{"formula": "ilmenite-type MgTiO3", "xc": "PET-OMat-S (machine-learned potential)", "volume [Å³/atom]": 10.5, "experiment": "volume 10.25 Å³/atom (diffraction)"}
{"formula": "H2CdGeO4", "sg": "Pm", "case": "+0.5% biaxial strain in the (001) plane", "xc": "MACE-MPA-0 (machine-learned potential)", "E_strain [meV per atom]": 0.303, "direction-averaged in-plane stress σip (positive for tension) [GPa]": 1.012}
{"formula": "Mg2CdZnSe4", "sg": "P4/mmm", "case": "-0.75% biaxial strain in the (110) plane", "xc": "r2SCAN", "volume [Å³/atom]": 20.6}
{"formula": "CsGeBrI2", "sg": "P4/mmm", "case": "on the lattice of CsGeClI2", "xc": "PET-MAD-S 1.6 (machine-learned potential)", "remark": "without LO-TO splitting", "highest Γ-point phonon frequency [cm-1]": 81}
{"formula": "TlAsO4", "sg": "I-4", "xc": "PBE+D3", "remark": "doubtful: it includes the strain energy of another functional's geometry", "ΔEf [eV/atom]": -0.93}
{"formula": "Cu2ScAlO4", "sg": "P-3m1", "xc": "r²SCAN+rVV10", "elastic stiffness coefficient c33 [GPa]": 498.9, "elastic stiffness coefficient c44 [GPa]": 27.68, "Poisson's ratio (Voigt–Reuss–Hill average)": 0.339, "longitudinal sound speed in the polycrystalline material [km/s]": 7.127, "vt (polycrystal) [km/s]": 3.517, "θD^el [K]": 525.2}
{"formula": "Ca2Sc2CAs2", "sg": "P-6m2", "case": "+2.4% uniaxial strain along [0001]", "xc": "PET-MAD-S 1.6 (machine-learned potential)", "volume [Å³/atom]": 23.7}
{"formula": "CuPt-type In0.5Al0.5P", "case": "-3.6% equibiaxial strain in (0001)", "xc": "PW91", "effective mass of electrons [m_e]": 0.30}
{"formula": "MoReS4", "case": "sheet, +1% uniaxial strain along a shortest lattice vector", "xc": "r2SCAN", "remark": "without LO-TO splitting", "highest Γ-point phonon frequency [cm-1]": 425}
{"formula": "SiGeN2O", "sg": "P2_1", "case": "+1% equibiaxial strain in (100)", "xc": "PBE", "remark": "doubtful", "mh* (harmonic average over directions) [m_e]": 5.812}
{"formula": "Ca3MnO4", "sg": "C2/m", "case": "-0.5% biaxial strain in the (010) plane", "xc": "PBEsol", "volume [Å³/atom]": 12.7}
{"formula": "LiTl2VF6", "sg": "C2/c", "xc": "r2SCAN", "net spin moment [μB/atom]": 0.00}
{"formula": "ordered Ta0.5Nb0.5Si2", "sg": "P2", "xc": "PET-MAD-S 1.6 (machine-learned potential)", "lowest zone-center optical phonon frequency (negative if imaginary) [cm-1]": 124.7}
{"formula": "YScP2", "sg": "P4/mmm", "xc": "PW91", "ΔEf [eV/atom]": -1.59}
{"formula": "ordered Hf0.5Ti0.5VSi2", "sg": "R3m", "case": "at the lattice parameters of HfTa2TiSi4", "xc": "PBEsol", "density of states N(E) averaged over approximately EF ± 0.2 eV [states/eV per atom]": 0.818}
{"formula": "Cd5S3Se2", "sg": "R3m", "xc": "vdW-DF2", "calculated band-gap energy [eV]": 0.32}
{"formula": "Li", "sg": "Im-3m", "xc": "PBE+D3", "volume [Å³/atom]": 19.1, "experiment": "volume 21.63 Å³/atom (293 K, diffraction)"}
{"formula": "KCa4AsO3", "sg": "P-6m2", "xc": "PBE0@PBE", "calculated band-gap energy [eV]": 2.77}
{"formula": "monoclinic ZrO2", "sg": "P2_1/c", "case": "+3% equibiaxial strain in (001)", "xc": "PBE", "volume [Å³/atom]": 12.5, "experiment": "unstrained ZrO2 (P21/c): volume 11.72 Å³/atom (diffraction)"}
{"formula": "Al2NP", "sg": "R3m", "case": "+2% equibiaxial strain in (11-20)", "xc": "r2SCAN", "calculated band-gap energy [eV]": 0.00}
{"formula": "ordered PbS0.25Se0.75", "sg": "P4/mmm", "xc": "r2SCAN", "cell length a [Å]": 4.332, "unit cell dimension c [Å]": 12.28, "density [g/cm³]": 7.911, "mean distance to the closest neighbouring atom [Å]": 3.038}
{"formula": "WReO6", "sg": "P4/mmm", "xc": "MACE-MPA-0 (machine-learned potential)", "elastic stiffness coefficient c44 [GPa]": 63.41, "Poisson's ratio (Voigt–Reuss–Hill average)": 0.267, "longitudinal sound speed in the polycrystalline material [km/s]": 7.257, "vt (polycrystal) [km/s]": 4.092, "θD^el [K]": 562.3}
{"formula": "CaRu2ZrO6", "sg": "R32", "xc": "PBEsol", "ΔEf [eV/atom]": -1.98}
{"formula": "Ti7Cu3Al4", "sg": "P4mm", "case": "-2% equibiaxial strain in (001)", "xc": "PBE", "cell length a [Å]": 2.760, "unit cell dimension c [Å]": 27.84, "density [g/cm³]": 4.961, "mean distance to the closest neighbouring atom [Å]": 2.738, "shortest Al–neighbor distance in the first coordination shell [Å]": 2.760, "distance from aluminum to the furthest atom in its first coordination sphere [Å]": 2.861}
{"formula": "NiAgAl2", "sg": "R3m", "xc": "PBE", "cell length a [Å]": 2.854, "unit cell dimension c [Å]": 25.67, "density [g/cm³]": 6.068, "mean distance to the closest neighbouring atom [Å]": 2.600, "shortest Ni–neighbor distance in the first coordination shell [Å]": 2.426, "distance from nickel to the furthest atom in its first coordination sphere [Å]": 2.426}
{"formula": "GeO2", "sg": "C2221", "case": "-1% biaxial strain in the (001) plane", "xc": "PET-MAD-S 1.6 (machine-learned potential)", "E_strain [meV per atom]": 0.720, "direction-averaged in-plane stress σip (positive for tension) [GPa]": -0.707}
{"formula": "Cr3AlN", "sg": "Pm-3m", "xc": "PBEsol", "calculated band-gap energy [eV]": 0.00}
{"formula": "PdSi", "sg": "P2_13", "xc": "vdW-DF-C09", "calculated band-gap energy [eV]": 0.00, "experiment": "PdSi (B31, Pnma): band gap 0 eV (a metal, no gap)"}
{"formula": "La2RuAlO6", "sg": "R-3", "case": "-0.5% strain applied along the [0001] axis", "xc": "PBEsol", "density of states N(E) averaged over approximately EF ± 0.2 eV [states/eV per atom]": 0.447, "spin polarization P close to the Fermi level [%]": -87.67, "largest local magnetic moment (spin contribution) [Bohr magnetons]": 0.545, "E_strain [meV per atom]": 0.170, "uniaxial stress (+ tensile, − compressive) [GPa]": -0.894}
{"formula": "AuZn", "sg": "Pm-3m", "case": "at the lattice parameters of MnZn", "xc": "PBE", "density of states N(E) averaged over approximately EF ± 0.2 eV [states/eV per atom]": 0.209, "mean carrier speed at the Fermi energy [10⁵ m/s]": 15.06}
{"formula": "ordered Ge0.125Si0.875C", "sg": "P3m1", "xc": "PBE+D3", "calculated band-gap energy [eV]": 1.88}
{"formula": "ordered Hf0.5Zr0.5O2", "sg": "P-4m2", "case": "+2% strain applied along the [001] axis", "xc": "PBE", "mean strain normal to the load axis [%]": -0.182}